DFT results

A neutral missing In atom (VIn) (site 2 of 3) in Ga1 In2 N3 [P-4m2, no. 115] (supercell of 48 atoms) was studied in r2SCANh, where its theoretical max. energy gap near E_F equals 0.690 eV, its theoretical energy gap between occupied and unoccupied states equals 0.690 eV, its M_tot per cell equals 3 μB and its highest spin magnetic moment among all atomic sites equals 0.750 μB.

As5 Ga3 In3 P1 [Pm, no. 6] was studied in M06-HF, where its theoretical max. energy gap near E_F equals 5.350 eV and its theoretical energy gap between occupied and unoccupied states equals 5.350 eV.

Within HISS, Ga3 In4 Sb7 [Imm2, no. 44] is found to have a theoretical max. energy gap near E_F of 0.763 eV and a theoretical energy gap between occupied and unoccupied states of 0.763 eV.

A P dopant on a N site (PN) (site 1 of 6) in N6 Ta3 Y1 [P2_1/m, no. 11] (4.17% P doping) was studied in HSE06, where its theoretical max. energy gap near E_F equals 1.028 eV and its theoretical energy gap between occupied and unoccupied states equals 1.028 eV.

Within PBEsol, a neutral Se vacancy (3-fold site) in a sheet of Bi2SSe2 (35-atom cell) is found to have a theoretical max. energy gap near E_F of 0.624 eV and a theoretical energy gap between occupied and unoccupied states of 0.624 eV.

Experimentally, Cd0.5Zn0.5S0.5Se0.5 (wurtzite, P63mc) has a band gap of 2.43 eV (film, 300 K, optical transmission). A Cu dopant on a Zn site (CuZn) (next to 4 S) in ordered Cd0.5Zn0.5S0.5Se0.5 [P-4m2, no. 115] (sublattice concentration 1/8) was studied in r2SCAN, where its theoretical max. energy gap near E_F equals 1.301 eV and its theoretical energy gap between occupied and unoccupied states equals 0.000 eV.

In experiments on undoped Ba1 O3 Ti1 (P4mm), the band gap is 3.25 eV. Within r2SCAN+D3(BJ), a Sc dopant on a Ti site (ScTi) (site 2 of 2) in Ba1 O3 Ti1 [C222_1, no. 20] (sublattice concentration 1/6) is found to have a theoretical max. energy gap near E_F of 1.915 eV and a theoretical energy gap between occupied and unoccupied states of 0.217 eV.

K1 Nb1 O3 [Pm, no. 6] was studied in r2SCAN0, where its theoretical max. energy gap near E_F equals 4.340 eV and its theoretical energy gap between occupied and unoccupied states equals 4.340 eV.

A neutral Al vacancy (site 3 of 4) in Ga4Al4AsSb7 [P1] (32-atom cell) was studied in r2SCAN+D3(BJ), where its theoretical max. energy gap near E_F equals 0.408 eV and its theoretical energy gap between occupied and unoccupied states equals 0.000 eV.

A Mo dopant on an Ag site (MoAg) in wurtzite-stannite Ag2HgSnSe4 (sublattice concentration 1/8) was studied in PBEsol0, where its theoretical max. energy gap near E_F equals 1.414 eV, its theoretical energy gap between occupied and unoccupied states equals 1.414 eV, its M_tot per cell equals 1 μB and its highest spin magnetic moment among all atomic sites equals 1.137 μB.

A neutral missing O atom (Va_O) (site 5 of 6) in O6 Sc2 V1 Zn1 [P1, no. 1] (supercell of 30 atoms) was studied in PBEsol, where its theoretical max. energy gap near E_F equals 2.022 eV and its theoretical energy gap between occupied and unoccupied states equals 0.000 eV.

Within HISS, the neutral Ta self-interstitial (Ta_i) in O6 Ta3 Ti1 [R-3, no. 148] (supercell of 40 atoms) is found to have a theoretical max. energy gap near E_F of 1.126 eV, a theoretical energy gap between occupied and unoccupied states of 1.126 eV, a M_tot per cell of 1 μB and a highest spin magnetic moment among all atomic sites of 0.897 μB.

Within HSE06, ordered Cd0.5Zn0.5Te [C2, no. 5] is found to have a theoretical max. energy gap near E_F of 1.758 eV and a theoretical energy gap between occupied and unoccupied states of 1.758 eV.

Ba1 Ni1 O3 [P6_3mc, no. 186] was studied in HSE06, where its theoretical max. energy gap near E_F equals 3.336 eV and its theoretical energy gap between occupied and unoccupied states equals 3.336 eV.

Within r2SCAN, a Ge dopant on a P site (GeP) (next to 2 Al and 2 Ga) in ordered Ga0.25Al0.75P0.5Sb0.5 [Cm, no. 8] (sublattice concentration 1/12) is found to have a theoretical max. energy gap near E_F of 0.904 eV and a theoretical energy gap between occupied and unoccupied states of 0.000 eV.

Within r2SCAN, a S dopant on an O site (S_O) (site 2 of 4) in O7 P2 V1 [P1, no. 1] (sublattice concentration 1/28) is found to have a theoretical max. energy gap near E_F of 1.729 eV and a theoretical energy gap between occupied and unoccupied states of 1.729 eV.